In2GaAsSb2 (I-4m2), (100) surface, 11.0 Å film by HSE06 -> theoretical band-gap energy 1.02 eV
Ta-Ru compound Ta2Ru (P4/mmm, tetragonal), (110)-oriented surface, 9.0 Å slab by HISS+SOC -> theoretical band-gap energy 0.00 eV
Sr3Nb2O8 (strontium niobium oxide) (R-3m, rhombohedral) by DD-RSH-CAM -> theoretical band-gap energy 7.33 eV
Ru-Pd-Ga compound Ru5PdGa6 (Immm, orthorhombic), (001)-oriented surface, 6.4 Å slab by HSE12s -> theoretical band-gap energy 0.00 eV
AgCuAsO4 (I-4, tetragonal) by LDA -> theoretical band-gap energy 0.00 eV
Pb3Zn2S2Te3(010) slab (Cm, monoclinic), 6.1 Å slab by PBEsol -> theoretical band-gap energy 0.32 eV
GaB2P3(100) slab (Imm2, orthorhombic), 5.1 Å slab by HSE06 -> theoretical band-gap energy 0.57 eV
Sc4AsSe3 (I4/mmm), (100) surface, 5.4 Å film by vdW-DF2 -> theoretical band-gap energy 0.00 eV
Ti-Nb-Rh compound Ti2NbRh3 (P4/mmm, tetragonal), (110)-oriented surface, 8.2 Å slab by HSEsol+SOC -> theoretical band-gap energy 0.00 eV
GeSb2Te4(10-11) slab (R-3m, rhombohedral), 7.3 Å slab by PBEsol -> theoretical band-gap energy 0.00 eV
BaTiF6 (barium titanium fluoride), (11-20)-oriented slab, thickness of about 7 Å, with substitution of the outermost F by Br by HSE06 -> theoretical band-gap energy 3.23 eV
InGaTe2 (indium gallium telluride) (P-3m1, trigonal), free-standing 2D crystal, 3 monolayers by HISS -> theoretical band-gap energy 1.55 eV
K2NaNbSe4 (potassium sodium niobium selenide), (100)-oriented slab, around 12 Å in thickness, indices relative to the ordered structure's axes, outermost Se exchanged for S by HISS+SOC -> theoretical band-gap energy 2.90 eV
Sr-Cu-Zn compound Sr2Cu2Zn (Immm, orthorhombic) by HSE06 -> theoretical band-gap energy 0.00 eV
PdAgO2 (palladium silver oxide) (C2/m, monoclinic) by PBEsol -> theoretical band-gap energy 0.22 eV
BaCu2Se2 (barium copper selenide) (Pnma, orthorhombic), (001)-oriented surface, 5.3 Å slab by HSE12s -> theoretical band-gap energy 1.48 eV [observed: bulk BaCu2Se2 (Pnma): band gap 1.63 eV (diffuse reflectance)]
K2HfH6 (potassium hafnium hydride) (P-62m, hexagonal) by PBEsol -> theoretical band-gap energy 3.69 eV
Ti2RhN (titanium rhodium nitride) (R-3m, rhombohedral), (11-20)-oriented surface, 7.3 Å slab by HSE06 -> theoretical band-gap energy 0.00 eV
GeO (Pmn21), sheet, 4 layers by r2SCAN+rVV10 -> theoretical band-gap energy 1.58 eV
NbNi2Si2 (niobium nickel silicide) (I4/mmm, tetragonal) by HSE06 -> theoretical band-gap energy 0.00 eV
Zr-Fe-Pt compound Zr5FePt2 (Pbam, orthorhombic), (100)-oriented surface, 7.2 Å slab by HSE06 -> theoretical band-gap energy 0.00 eV
ZnBr2 (I-42d), (110) surface, 10.2 Å film by HSE12 -> theoretical band-gap energy 4.83 eV
ZrMnP (zirconium manganese phosphide) (Pnma, orthorhombic), (010)-oriented surface, 5.4 Å slab by HSE06 -> theoretical band-gap energy 0.00 eV
Sc-Zr-In compound ScZr3In3, (0001)-oriented slab, around 12 Å in thickness, indices relative to the ordered structure's axes, outermost In exchanged for Cd by HISS -> theoretical band-gap energy 0.00 eV